Simulation summary

We ran r2SCAN+D4 on Pt2GaI5Cl2 (space group I41, No. 80) and found that its computed band gap is 1.02 eV.
We ran r2SCAN on Ba2CaAl3Si3 (space group P-6m2, No. 187) and found that its density is 3.43 g/cm³, its energy above competing phases is 1 meV/atom, its cohesive energy is 3.90 eV/atom and its states at Fermi level is 0.40 per eV per atom.
Measurements on V3O5 (P2/c) find an ordered moment of 1.28 μB (for V, 1.5 K, neutron powder diffraction). When trivanadium pentoxide (space group Cc, No. 9) is calculated with r2SCAN+U, the largest atomic moment is 1.44 μB, the magnetisation is 0.73 T and the lead of parallel spins over the best other order is 14.6 meV per magnetic atom.
When YMnGe (space group P4/nmm, No. 129) is calculated with r2SCAN, the net magnetic moment is 0.00 μB/atom.
We ran PBE on CaTaB4 (space group P6/mmm, No. 191) and found that its formation energy is -0.55 eV/atom.
In experiments on LiB3O5 (orthorhombic, Pna21), the density is 2.48 g/cm³. We ran HSE06 on LBO (space group Pna21, No. 33) and found that its computed least direct gap is 9.83 eV and its density is 3.01 g/cm³.
We ran HSE06 on LiSiB (space group Pnma, No. 62) and found that its net magnetic moment is 0.00 μB/atom.
As measured, CoCrO4 (phase not stated) has a density of 4 g/cm³ (298 K). We ran r2SCAN+U on cobalt(II) chromate (space group F-43m, No. 216) and found that its density is 2.12 g/cm³.
In the lab, PtSb2 (Pa-3) shows a density of 10.91 g/cm³ (geversite, pyrite type). When pyrite-type platinum diantimonide is calculated with r2SCAN, the density is 10.59 g/cm³, the energy above competing phases is -183 meV/atom, the cohesive energy is 4.12 eV/atom and the states at Fermi level is 0.05 per eV per atom.
In the lab, Ba2LaRuO6 (P-1) shows a volume of 15.59 Å³/atom (diffraction). We ran r2SCAN on Ba2LaRuO6 (space group C2/m) and found that its volume is 15.7 Å³/atom.
We ran r2SCAN on ThCo2Ge2 (space group I4/mmm, No. 139) and found that its largest atomic moment is 0.99 μB, its magnetisation is 0.25 T, its size of the spin polarisation at Fermi level is 7 % and its lead of parallel spins over the best other order is 7.9 meV per magnetic atom.
When AlPO4 (phase not stated) is measured, the optical gap is 8.1 eV. When CrVO4-type aluminum orthophosphate is calculated with DD-r2SCANH, the computed band gap is 9.61 eV.